First-principles data

Crystal; Space group; System; expt.; Theory; Remark; Result
hcp Zr; -; -; -; ADP (force field); -; lowest zone-centre optic mode frequency (negative when imaginary) 83.67 cm-1
rocksalt ZrN; Fm-3m; -; bulk modulus 216 GPa (single crystal, from measured single-crystal elastic constants); PBE; -; bulk modulus B 250 GPa
ScYO3; P2/m; -; ScYO3 (amorphous): band gap 6.0 eV (film); HSEsol; -; calculated electronic band gap 5.08 eV
AlBN2; P3m1; -; -; LDA; -; atomic volume 8.0 Å³/atom
InS; -; sheet; -; PBEsol; -; electron affinity χ 4.47 eV
Ca2TiNbO6; P4/mmm; -; -; PBE; -; mean density of states in a window of roughly ±0.2 eV centred on E_F 0.207 states/eV per atom
MoWN2; Imm2; -1% strain applied along the [010] axis; -; PBEsol; -; calculated electronic band gap 0.00 eV
SnKCsCl6; F-43m; -2.4% axial strain along [001] at fixed cross-section; -; rev-vdW-DF2; -; conduction-band effective mass 0.44 m0
TaW; Cmmm; -2.25% uniaxial strain along [001]; -; PBEsol; -; "mean density of states in a window of roughly ±0.2 eV centred on E_F 0.720 states/eV per atom; ⟨v_F⟩ 6.589 10⁵ m/s; strain energy per atom 6.182 meV per atom; σ (uniaxial, tension positive) -5.577 GPa"
Al2AsSb; P3m1; biaxially strained by -3% in the (0001) plane; -; PBEsol; without LO-TO splitting; top zone-centre optical mode 369 cm-1
V2BaNaF11; I4/m; -; -; PBE+U; -; largest local magnetic moment (spin contribution) 1.030 μB
ZnCoTe2; P-4m2; (001)-plane biaxial strain: +3%, cell clamped out of plane; -; PBEsol+U; -; largest local magnetic moment (spin contribution) 2.368 μB